[r2SCAN] MnOsIrSn (space group F-43m): ΔHf = -0.1 eV atom⁻¹
[r2SCAN+rVV10] dry ice (CO2): ΔHf = -1.4 eV atom⁻¹
[r2SCAN] ZnGa2SiN4 (space group Pc): ΔHf = -0.8 eV atom⁻¹
[r2SCAN] NbCr4C2N (space group R-3m): ΔHf = -0.3 eV atom⁻¹
[r2SCAN] Zn3Ge3N4 (space group P-3m1): ΔHf = 0.1 eV atom⁻¹
[r2SCAN+U] Sc3WO6 (space group Ia-3): ΔHf = -3.4 eV atom⁻¹
[r2SCAN] CaTi2Te5 (space group C2/m): ΔHf = -1.1 eV atom⁻¹
[r2SCAN] Sr3Sc2P4 (space group Pnma): ΔHf = -1.4 eV atom⁻¹
[r2SCAN+rVV10] Hg2Cd3SeS4 (space group I-4m2): ΔHf = -0.6 eV atom⁻¹
[r2SCAN] GeS2 (space group Cmcm): ΔHf = -0.1 eV atom⁻¹ [lab value: GeS2 (P21/c): formation enthalpy = -125 kJ/mol (at 298 K, by fluorine bomb calorimetry)]
[r2SCAN] BaGa3SbO5 (space group P-1): ΔHf = -2.0 eV atom⁻¹
[r2SCAN] Cd3MnFe4Ga4S16 (space group P-42m): ΔHf = -0.7 eV atom⁻¹
[r2SCAN] Y6ZrO12 (space group R-3): ΔHf = -3.6 eV atom⁻¹
[r2SCAN+rVV10] ScCoNi3As4 (space group P21/c): ΔHf = -0.5 eV atom⁻¹
[r2SCAN+rVV10] In2Ge3Sb2 (space group Pc): ΔHf = 0.0 eV atom⁻¹
[HSE06] LuIrO4 (space group P21/c): ΔHf = -1.9 eV atom⁻¹
[r2SCAN] Cs2CdGe4 (space group Pmmn), no spin: ΔHf = -0.2 eV atom⁻¹
[r2SCAN+rVV10] AuSnTe3 (space group R3m): ΔHf = -0.1 eV atom⁻¹
[r2SCAN] Mg3Au (space group Pmmn): ΔHf = -0.4 eV atom⁻¹
[r2SCAN] La3MnN5 (space group I4/mcm): ΔHf = -1.2 eV atom⁻¹
[r2SCAN] LaNiBi (space group P63/mmc): ΔHf = -0.7 eV atom⁻¹
[r2SCAN] Y4B (space group Pmmn): ΔHf = -0.2 eV atom⁻¹
[r2SCAN] Fe8Rh7Ag (space group Pm-3m): ΔHf = -0.1 eV atom⁻¹
[r2SCAN] Mn3Rh4Ge (space group R-3m): ΔHf = -0.4 eV atom⁻¹
[r2SCAN] Co3Mo8N12 (space group P-31m): ΔHf = -0.5 eV atom⁻¹
[r2SCAN] SrMgIn2O5 (space group P21): ΔHf = -2.3 eV atom⁻¹
[r2SCAN+rVV10] ScSnSbS5 (space group P21/m): ΔHf = -1.0 eV atom⁻¹
[r2SCAN] CrFe4SiB2 (space group I4/mcm): ΔHf = -0.2 eV atom⁻¹
[r2SCAN+U] Zn3CoO4 (space group Pmc21): ΔHf = -1.6 eV atom⁻¹
[r2SCAN] WReCo2 (space group Amm2): ΔHf = 0.3 eV atom⁻¹
[r2SCAN+rVV10] BiMoO4 (space group Pnna): ΔHf = -1.8 eV atom⁻¹
[r2SCAN] In2RuO5 (space group C2/m): ΔHf = -1.5 eV atom⁻¹